Task: estimate the r²SCAN result for RbKSnO2 [P21/m].
Answer: enthalpy of formation -1.50 eV/atom

Q: What does r2SCAN+rVV10 give for Cs2Se3S2 [P212121]?
A: The enthalpy of formation is -0.72 eV/atom.

Task: estimate the r²SCAN result for NaHf2CO2 [P-3m1].
Answer: enthalpy of formation -2.27 eV/atom

Q: What does r²SCAN give for orthorhombic LiHCl2 [Pmn2_1, #31]?
A: The enthalpy of formation is -1.31 eV/atom.

Task: estimate the r²SCAN result for monoclinic As4SeS4 [C2/c, #15].
Answer: enthalpy of formation -0.13 eV/atom

Task: estimate the r²SCAN result for hexagonal neodymium copper tin sulfide Nd3CuSnS7 [P6_3, #173].
Answer: enthalpy of formation -1.69 eV/atom

Q: What does r²SCAN give for rhombohedral potassium actinium sulfide KAcS2 [R-3m, #166]?
A: The enthalpy of formation is -2.19 eV/atom.

Q: What does r2SCAN+rVV10 give for trigonal lead aluminum telluride PbAl3Te4 [P-3m1, #164]?
A: The enthalpy of formation is -0.39 eV/atom.

Q: What does r²SCAN give for monoclinic Rb3N3Cl2 [C2/m, #12]?
A: The enthalpy of formation is -1.19 eV/atom.

Q: What does r²SCAN give for orthorhombic Sc2Se3 (scandium(III) selenide) [Immm, #71]?
A: The enthalpy of formation is -1.94 eV/atom.

Task: estimate the optB86b-vdW result for Zn5Te4I2 [P-4m2].
Answer: enthalpy of formation -0.45 eV/atom

Q: What does GGA-PBEsol give for tetragonal intermetallic RaIn2Ga2 [I4/mmm, #139]?
A: The enthalpy of formation is -0.38 eV/atom.

Q: What does r²SCAN give for RbBaAlF6 [F-43m]?
A: The enthalpy of formation is -3.85 eV/atom.

Task: estimate the r2SCAN+rVV10 result for trigonal lithium thorium chloride Li2ThCl6 [P-31m, #162].
Answer: enthalpy of formation -2.35 eV/atom

Q: What does vdW-DF-cx give for Ta2NbS3Cl3 [P3m1]?
A: The enthalpy of formation is -1.31 eV/atom.

Q: What does r²SCAN give for hexagonal calcium platinum phosphide CaPtP [P-6m2, #187]?
A: The enthalpy of formation is -1.26 eV/atom.

Task: estimate the r2SCAN+rVV10 result for hexagonal barium tin tantalum oxide Ba3SnTa2O9 [P6_3/m, #176].
Answer: enthalpy of formation -2.99 eV/atom

Task: estimate the rev-vdW-DF2 result for Ge7Sb2Se10 [Cm].
Answer: enthalpy of formation -0.25 eV/atom

Task: estimate the r²SCAN result for La2Be2O5 [C2/c].
Answer: enthalpy of formation -3.36 eV/atom

When CaV2O6 (C2/m) is measured, the formation enthalpy is -2329 kJ/mol (298 K, Kubaschewski's thermochemical tables).
Task: estimate the r²SCAN result for CaV2O6 [C2/m].
Answer: enthalpy of formation -2.82 eV/atom

Q: What does GGA-PBEsol give for V3Si2 [P4/mbm]?
A: The enthalpy of formation is -0.55 eV/atom.

In the lab, CdSiP2 (I-42d) shows a formation enthalpy of -108.8 kJ/mol.
Task: estimate the r2SCAN+rVV10 result for orthorhombic CdSiP2 (cadmium silicon phosphide) [Pmc2_1, #26].
Answer: enthalpy of formation -0.22 eV/atom

Task: estimate the r²SCAN result for orthorhombic intermetallic BaPd [Cmcm, #63].
Answer: enthalpy of formation -0.58 eV/atom

When LaNiCu4 (P6/mmm) is measured, the formation enthalpy is -93.3 kJ/mol (298 K).
Task: estimate the r²SCAN result for LaNiCu4 [Cmmm].
Answer: enthalpy of formation -0.17 eV/atom

Task: estimate the r²SCAN result for monoclinic Na3Be2N5 [P2_1, #4].
Answer: enthalpy of formation -0.43 eV/atom

Task: estimate the r²SCAN result for hexagonal strontium platinum boride SrPt2B [P6_222, #180].
Answer: enthalpy of formation -0.78 eV/atom

Task: estimate the rev-vdW-DF2 result for SrIF [P4/nmm].
Answer: enthalpy of formation -2.97 eV/atom

Q: What does r²SCAN give for LiIr2Sb [Fm-3m]?
A: The enthalpy of formation is -0.26 eV/atom.

Task: estimate the r²SCAN result for orthorhombic AlHF4 [Cccm, #66].
Answer: enthalpy of formation -3.10 eV/atom

Q: What does r2SCAN+rVV10 give for NbP2H [P63/mmc]?
A: The enthalpy of formation is -0.47 eV/atom.

Q: What does r2SCAN+rVV10 give for CsMgF3 [Pm-3m]?
A: The enthalpy of formation is -3.52 eV/atom.

Task: estimate the r²SCAN result for rhombohedral calcium titanium nitride Ca2Ti3N5 [R-3m, #166].
Answer: enthalpy of formation -1.69 eV/atom